Computed values

Formula, Symmetry, Case, Functional, Remark, Result, measured
MoSTe, "Cm, #8", "V_S (q = 0) defect (site 3 of 3), 27-atom cell, μi = μi(pure element)", DFT-LDA, doubtful: it includes the strain energy of another functional's geometry, energy of formation 3.88 eV, -
In3Ga3S2Se4, "Cm, #8", "nanosheet, number of layers: 2", SevenNet-l3i5+D3(BJ) (machine-learned potential), -, cleavage energy Ecl 0.27 J/m², -
SmCd, "Pm-3m, #221", -, DFT (PBE), -, density of electronic states g(E) within roughly 0.2 eV on either side of the Fermi level 3.856 states/eV per atom; mean carrier speed at the Fermi energy 0.935 10⁵ m/s; near-EF spin polarization 84.27 %; largest local magnetic moment (spin contribution) 5.519 μ_B, -
CuNiSn8, "C222, #21", -, DFT (PBEsol), -, enthalpy of formation -0.10 eV/atom, -
lanthanum yttrium oxide, "R32, #155", "V_O (q = 0) defect (site 1 of 2), 40-atom cell, μi = μi(pure element)", AM05, doubtful: it includes the strain energy of another functional's geometry, energy of formation 6.72 eV, -
ordered Cd0.5Zn0.5Te (1 1 0) surface, "I-42d, #122", d_slab = 6.7 Å, HSE06 hybrid DFT, -, calculated bandgap 2.31 eV, -
NiAs-type SnCu, -, "H_i (q = 0) defect, cell size N_atoms = 32", DFT (PBEsol), -, density of electronic states g(E) within roughly 0.4 eV on either side of the Fermi level 0.308 states/eV per atom, -
ordered In0.75Ga0.25P0.75As0.125Sb0.125, "Cm, #8", -, MACE-MPA-0 (machine-learned potential), -, bulk elastic modulus 63 GPa, -
Cd2ZnTe3, "I-4m2, #119", -, PET-OMat-S (machine-learned potential), -, enthalpy of formation -0.46 eV/atom, -
yttrium oxide, "R-3c, #167", -, r2SCAN meta-GGA, -, Hill shear modulus 66.81 GPa; Young's modulus (Voigt–Reuss–Hill average) 174.2 GPa; second-order elastic constant C11 271.5 GPa; second-order elastic constant C12 135.0 GPa; second-order elastic constant C13 94.86 GPa; second-order elastic constant C33 182.8 GPa, "Y2O3 (Ia-3): Young's modulus 181.1 GPa (polycrystal, 293 K); Y2O3 (cubic, Ia-3): shear modulus 66.3 GPa"
aluminum phosphate, "I-4, #82", -, MACE-MPA-0+D3(BJ) (machine-learned potential), -, volume 15.4 Å3/atom, "AlPO4 (P3221): volume 12.88 Å³/atom (298 K, diffraction)"
Ge5Si, "P3m1, #156", "P_Si defect, sublattice concentration 1/4", PBE+D3(BJ), doubtful: it includes the strain energy of another functional's geometry, substitutional energy 0.37 eV, -
AlTaO4, Pbcn, "Cl substituting for O (next to 1 Al and 2 Ta), 6.25% Cl", r2SCAN meta-GGA, -, lattice parameter a 4.580 Å; b-axis lattice constant 11.32 Å; unit cell dimension c 4.858 Å; average bond length at the dopant site (3 nearest neighbors) 2.376 Å; volumetric strain based on volume per atom 4.450 %, -
Ga3AlS6, Cm, "neutral Ga vacancy (site 3 of 3), 30-atom cell", r2SCAN meta-GGA, -, total spin magnetic moment of the cell 1 μ_B; largest local magnetic moment (spin contribution) 0.235 μ_B, -
SnGeSi4 (0 1 0) surface, "Cm, #8", "film thickness: 6.0 Å, termination: H", DFT (PBEsol), -, electron affinity χ 3.39 eV, -
Au2P3, C2/m, -, PET-OMat-S (machine-learned potential), -, enthalpy of formation -0.15 eV/atom, formation enthalpy -0.2 eV/atom